GdVO4 (P4/nbm), -3% uniaxial strain along [110], other dimensions held by MACE-MPA-0+D3(BJ) (machine-learned potential) (remark: without LO-TO splitting) -> top optical phonon 797 cm⁻¹ [experimental value: unstrained GdVO4 (I41/a): highest zone-centre phonon = 830 cm⁻¹ (Raman)]
CdHg₂SnTe₄ (I4̄) by r2SCAN (remark: without LO-TO splitting) -> top optical phonon 132 cm⁻¹
NbAgCo₃Ni (R3m), (0001) in-plane biaxial strain of -0.75% by PBEsol (remark: without LO-TO splitting) -> top optical phonon 403 cm⁻¹
ordered Hf₀.₅Zr₀.₅S₂ (P2/m), uniaxial strain ε = -1% along [010] by rVV10 (remark: without LO-TO splitting) -> top optical phonon 328 cm⁻¹
chalcopyrite zinc silicon nitride by PBEsol+U (remark: without LO-TO splitting) -> top optical phonon 879 cm⁻¹
InGa4PAs4 (R3m), at 2 GPa by PET-OMat-S+D3(BJ) (machine-learned potential) (remark: without LO-TO splitting) -> top optical phonon 366 cm⁻¹
V4CrMo3 (Fmmm) by PBEsol (remark: without LO-TO splitting) -> top optical phonon 315 cm⁻¹
VMoSi₃Ge (Cm) by r2SCAN (remark: without LO-TO splitting) -> top optical phonon 404 cm⁻¹
AgRu7 (P4/mmm), on the lattice of AgCu7 by PBEsol (remark: without LO-TO splitting) -> top optical phonon 333 cm⁻¹
BaSrPdAg (Amm2), (001) in-plane biaxial strain of -1% by PET-OMat-S (machine-learned potential) (remark: without LO-TO splitting) -> top optical phonon 115 cm⁻¹
Y2Ir2Cu (Immm), -1.5% uniaxial strain along [010] by MACE-MPA-0 (machine-learned potential) (remark: without LO-TO splitting) -> top optical phonon 194 cm⁻¹
PSeCl (P3m1) by HSE06+D3 (remark: without LO-TO splitting) -> top optical phonon 410 cm⁻¹